Formula; Space group; observed; Functional; Result
orthorhombic Mo₂CrGa; Ama2; -; r2SCAN; bulk modulus K 189 GPa
Ca2RuO4; I4/mmm; -; r2SCAN; density of states at the Fermi level 0.24 per eV per atom
Fe2Co2Pt3; Cmmm; -; r2SCAN; "plasma energy ħω_p 5.33 eV; r.m.s. Fermi speed 5.54 ×10⁵ m/s; electrical resistivity times electron MFP 11.6 ×10⁻¹⁶ Ω m²; minimum unscreened plasma frequency 4.60 eV; largest principal plasma frequency 6.11 eV; ρ × λ (best axis) 7.56 ×10⁻¹⁶ Ω m²"
B3N3H6Cl6; Pnma; volume 14.46 Å³/atom (diffraction); r2SCAN+rVV10; mean atomic volume 14 Å³ per atom
orthorhombic Y₂NiIr; Amm2; -; r2SCAN; "modulus of elasticity in shear 34.2 GPa; tensile modulus 91.8 GPa; Poisson's ratio ν 0.34; mass per unit volume 8.54 g/cc; inverse volume compressibility 96.1 GPa; universal anisotropy index A^U 0.52"
orthorhombic Hf₂RhPt; Cmcm; -; r2SCAN; "free-carrier plasma energy without interband screening 4.05 eV; smallest principal Drude plasma energy ħω_p 1.83 eV; lowest plasmon energy 14.73 eV; αs (opaque sample) 46 %; daylight transmittance of a 10 nm film 27 %; width of the hyperbolic region 0.09 eV"
trigonal Na₂LiIrH₆; P3̄m1; -; r2SCAN shifted to the HSE06 gap; "static refractive index n(0) 1.76; high-frequency dielectric constant 3.09; optical constant n at 589 nm 1.79; optical birefringence (λ → ∞) 0.044; 589 nm birefringence 0.049; Abbe's number 30"
tetragonal Mn₂Pd₉In; P4/mmm; -; r2SCAN; "average Bader charge of Mn 0.97 e; average Bader charge of Pd -0.31 e; average Bader charge of In 0.84 e"